First-principles data

1. IrPt (R-3m): PET-OMAD-S (machine-learned potential) average volume per atom 15 Å3/atom
2. CuCNS (P63mc): vdW-DF2 softest optical mode frequency at q = 0 (negative if unstable) 30.74 cm-1
3. LiAl3 (Cmmm), keeping the ZnAl3 lattice: r2SCAN calculated Eg 0.0 eV
4. Ir3P3I5Cl (P31m): r2SCAN+rVV10 (remark: doubtful: the gap is so narrow that the bands may be inverted) hole effective mass (harmonic mean over directions) 0.484 m_0
5. CdInPS (R3m): HSE06 calculated Eg 1.6 eV
6. cadmium gallate (CdGa2O4) (P-42m): PBEsol formation enthalpy -1.6 eV/atom [observed: CdGa2O4 (Fd-3m): formation enthalpy = -324.1 kcal/mol (298 K)]
7. hR24-tungsten triboride: PBEsol B0 300 GPa
8. LiGaSSe (I212121), (010) in-plane biaxial strain of -3%, no out-of-plane cell relaxation: SevenNet-0 (machine-learned potential) (remark: without LO-TO splitting) highest Γ-point phonon frequency 348 cm-1
9. rhodium trifluoride (RhF3) (R-3c): r2SCAN+D3(BJ)-ATM average volume per atom 12 Å3/atom [observed: volume = 11.64 Å³/atom (diffraction)]
10. ordered ZnS0.5Te0.5 (P3m1), uniaxial strain ∥ [11-20]: +3%: r2SCAN ΔE vs. the undeformed cell 4.847 meV/atom, uniaxial stress (+ tensile, − compressive) 2.119 GPa
11. Zr4CN (Cmmm), (010) in-plane biaxial strain of +2%: PBEsol calculated Eg 0.0 eV
12. carbon dioxide (CO2) (Pnma), at p = 3 GPa: HSE06+D3 calculated Eg 8.6 eV
13. MoNb3C2N2 (P4/mmm): r2SCAN+SOC N(E) within ~0.2 eV of EF 0.427 states/eV per atom
14. barium calcium tungstate (Ba2CaWO6) (C2/m), uniaxially strained by +2% along [001], zero transverse strain: rMGGAC calculated Eg (direct) 3.496 eV [observed: unstrained Ba2CaWO6 (I4/m): optical gap = 3.6 eV (at room temperature, from the onset of optical absorption)]
15. Ta3Pd (Pm-3n): HSE06 formation enthalpy -0.2 eV/atom
16. molybdenum dinitride (MoN2) (P63/mmc), at p = 15 GPa: r2SCAN softest optical mode frequency at q = 0 (negative if unstable) 160.2 cm-1, directionally averaged lattice thermal conductivity κL at room temperature 155.7 W/(m K), κph(300 K) perpendicular to the c axis 147.8 W/(m K), c-axis lattice thermal conductivity at room temperature 171.4 W/(m K), lattice thermal conductivity (κxx + κyy + κzz)/3 at room temperature with one isotope per element 230.9 W/(m K)